| formula | symmetry | system | method | remark | result | lab value |
|---|---|---|---|---|---|---|
| LaLuO3 | P3m1 | - | PBE | - | hole mass (harmonic mean over directions) 1.154 m_e | - |
| B-Ta2O5 | C2/c | - | PBEsol | - | formation energy -2.91 eV per atom | Ta2O5 (phase not stated): formation enthalpy -489 kcal/mol, or -3.029 eV/atom (298 K) |
| K₂NaAlF₆ | Fm3̄m | +1.5% biaxial strain in the (111) plane, other dimensions held | PBE+D3 | - | mean electron effective mass 0.54 electron masses | - |
| TiTa₂Nb₂N₅ | R3m | at 12 GPa | PBE | - | computed band gap 0.00 eV | - |
| PtTe | R-3m | +0.5% biaxial strain in the (0001) plane | rev-vdW-DF2 | - | volume 23.3 Å³ per atom | unstrained PtTe (R-3m): volume 22.65 Å³/atom (diffraction) |
| HfSn₃O₈ | C222 | -2.25% biaxial strain in the (001) plane | PBEsol | - | volume 13.6 Å³ per atom | - |
| GeSn₂N₄ | P2₁/m | +3% uniaxial strain along [001], other dimensions held | r²SCAN | - | energy relative to the unstrained cell 8.376 meV/atom; uniaxial stress, positive in tension 6.236 GPa | - |
| CrMoCN | R3m | - | WC | - | density of states within about 0.2 eV of the Fermi level 0.402 states/eV per atom; mean Fermi velocity 3.432 10⁵ m/s; spin polarisation near the Fermi level -14.27 %; largest spin moment on one atom 1.484 μB | - |
| beta-quartz GeO2 | P6222 | - | PBE | - | energy relative to the C2/c structure 34.93 meV/atom | - |
| Ge₂As₂Te₅ | P3̄m1 | -0.75% uniaxial strain along [11-20] | HSE06@PBE | - | computed band gap 0.46 eV | - |
| 1T-CrSe₂ | - | -0.75% biaxial strain in the (0001) plane | r²SCAN | - | computed band gap 0.00 eV | CrSe2 (1H (trigonal prismatic) monolayer, P63/mmc): band gap 0.75 eV (monolayer, film, nanostructure, scanning tunneling spectroscopy) |
| CdMg₂O₃ | P3m1 | - | PBEsol | - | density 4.350 g/cm³; mean distance to the nearest neighbour 2.017 Å; lattice constant a 3.319 Å; lattice constant c 16.73 Å; mean distance from the Mg site to its 4 nearest neighbours 2.004 Å | - |
| Ba₂OBr₂ | Cmmm | - | PBE | - | lattice constant a 5.633 Å; lattice constant b 14.87 Å; lattice constant c 3.750 Å; density 4.763 g/cm³; mean distance to the nearest neighbour 2.936 Å | - |
| Ba₂In₂O₅ | Ima2 | - | r²SCAN | - | computed smallest direct gap 1.328 eV | optical gap 2.94 eV (at an unstated temperature, by diffuse reflectance spectroscopy, on a polycrystal) |
| L12 FePd₃ | - | +2.4% biaxial strain in the (110) plane, other dimensions held | PBEsol | - | net magnetic moment 1.08 μB per atom | unstrained FePd3 (Pm-3m): saturation moment per atom 1.147 μB (experimental moment per unit cell) |
| ordered Sc₀.₂₅Ga₀.₅Al₀.₂₅N | P3m1 | at 16 GPa | PET-OMAD-S (machine-learned potential) | - | volume 10.9 Å³ per atom | - |
| NbTiN₂ | C2 | - | PBEsol | - | mean distance from the Nb site to its 6 nearest neighbours 2.179 Å | - |
| Mg₄H₇F | Amm2 | -1.5% uniaxial strain along [010], other dimensions held | PBEsol | - | static dielectric constant 9.6 | - |
| SrGe₆N₈ | Imm2 | - | PET-MAD-S 1.6 (machine-learned potential) | - | formation energy -0.36 eV per atom | - |
| ordered TaAs₁.₅P₀.₅ | Cm | -1% uniaxial strain along [001] | PBEsol | - | longest distance from As to its first shell of neighbours 3.022 Å; mean transverse strain 0.216 % | - |
| ScRh₃Co₃P₄ | Pm | -2.4% uniaxial strain along [010] | PBEsol | - | lattice constant a 6.714 Å; lattice constant b 3.464 Å; lattice constant c 6.704 Å; density 8.023 g/cm³; mean distance to the nearest neighbour 2.279 Å; shortest distance from Co to its first shell of neighbours 2.180 Å | - |
| YLaCl6 | P-6 | +1% biaxial strain in the (0001) plane | PET-OMat-S+D3(BJ) (machine-learned potential) | - | energy relative to the unstrained cell 0.547 meV/atom; mean in-plane stress, positive in tension 0.356 GPa | - |
| MgAgCd₂ | Fm3̄m | - | PET-OMat-S (machine-learned potential) | without LO-TO splitting | highest zone-center phonon frequency 190 cm⁻¹ | - |
| IrSi | F4̄3m | at 12 GPa | PBEsol | - | density of states within about 0.2 eV of the Fermi level 0.341 states/eV per atom; mean Fermi velocity 8.999 10⁵ m/s | - |